## GaAlO3 in R3c, -3% biaxial strain in the (0001) plane, other dimensions held
DFT (PBE) results
mean distance to the nearest neighbour: 1.860 Å
shortest distance from O to its first shell of neighbours: 1.851 Å
longest distance from O to its first shell of neighbours: 2.077 Å

## alpha-SnO in P4/nmm
DFT (LDA) results
formation energy: -1.5 eV per atom
observed: formation enthalpy -286 kJ/mol (298 K)

## Ir2Au2Ga3Si3 in Pm
DFT (LDA) results
theoretical band gap: 0.0 eV

## WMoSe4 in Pmma, +1% biaxial strain in the (100) plane
HSE06@PBE results
theoretical smallest direct gap: 1.538 eV
observed: unstrained WMoSe4 (alloy, P63/mmc): smallest direct gap 1.56 eV (optical absorption at room temperature)

## tetragonal B2AsN in P-4m2
DFT (PBEsol) results
volume: 9 Å³ per atom

## HfZr3S8 in P1
DFT (PBE) results
electron effective mass: 0.66 electron masses

## CuO, sheet, +1.2% uniaxial strain in its plane, at right angles to a shortest lattice vector
revPBE results
density of states within about 0.2 eV of the Fermi level: 0.441 states/eV per atom

## SnSiS2Se2, sheet, +2.4% biaxial strain in its plane
PBEsol+D3(BJ) results
remark: doubtful
electron affinity: 5.6 eV

## TaNbC2 in P4/mmm, at 2.5 GPa
DFT (PBE) results
density of states within about 0.2 eV of the Fermi level: 0.334 states/eV per atom
mean Fermi velocity: 8.663 10⁵ m/s

## cubic NbRuMo2 in Fm-3m
PET-OMat-S (machine-learned potential) results
lowest optical phonon at the zone centre (negative if imaginary): 43.27 cm⁻¹

## monoclinic ZrSiC2 in Cm, uniaxially strained by -3% along [001], zero transverse strain
HSE06@PBE results
theoretical band gap: 0.6 eV

## SI2 in P42/mnm
rev-vdW-DF2 results
volume: 37 Å³ per atom

## tetragonal Sc2V2GeSi in P4mm, +1% uniaxial deformation along [100]
DFT (PBE) results
lattice constant c: 7.205 Å
density: 4.788 g/cm³
mean distance to the nearest neighbour: 2.630 Å
shortest distance from Ge to its first shell of neighbours: 2.610 Å
longest distance from Ge to its first shell of neighbours: 2.915 Å
mean transverse strain: -0.570 %

## monoclinic CuAg2TeS3I in Cm
DFT (PBE) results
remark: without LO-TO splitting
highest zone-center phonon: 314 cm⁻¹

## trigonal Ga2SbAs in P3m1, P3m1 ordered phase, 50% dissimilar pairs
DFT (PBEsol) results
energy relative to the P3m1 order with 25% unlike pairs: 2.724 meV/atom

## cubic Au3CdNiSe4 in P-43m
DFT (PBE) results
density: 7.897 g/cm³
mean distance to the nearest neighbour: 2.558 Å
lattice constant a: 6.097 Å
mean distance from the Au site to its 4 nearest neighbours: 2.594 Å

## orthorhombic BaScInSi2 in Cmmm
PET-OMat-S (machine-learned potential) results
lowest optical phonon at the zone centre (negative if imaginary): 20.75 cm⁻¹

## monoclinic Ir2B3 in C2/m, -0.75% uniaxial deformation along [001]
DFT (r2SCAN) results
density of states within about 0.2 eV of the Fermi level: 0.289 states/eV per atom
energy relative to the unstrained cell: 0.340 meV/atom
uniaxial stress, positive in tension: -1.433 GPa

## rhombohedral HgGaTe2 in R-3m
DFT (PBEsol) results
remark: doubtful
density of states within about 0.2 eV of the Fermi level: 0.234 states/eV per atom

## hcp ruthenium
TPSS results
density of states within about 0.2 eV of the Fermi level: 0.817 states/eV per atom
mean Fermi velocity: 6.435 10⁵ m/s

## monoclinic TiRu2IrO8 in P2/m, +0.8% uniaxial deformation along [100]
DFT (PBE) results
longest distance from Ru to its first shell of neighbours: 1.999 Å
mean transverse strain: -0.320 %

## rhombohedral GePbCSn in R3m
rev-vdW-DF2 results
density of states within about 0.2 eV of the Fermi level: 0.211 states/eV per atom
mean Fermi velocity: 4.943 10⁵ m/s

## delafossite CuScO2 in R-3m
DFT (PBE) results
remark: without LO-TO splitting
highest zone-center phonon: 666 cm⁻¹

## tetragonal NbMo4 in I4/mmm
DFT (PBE) results
volume: 17 Å³ per atom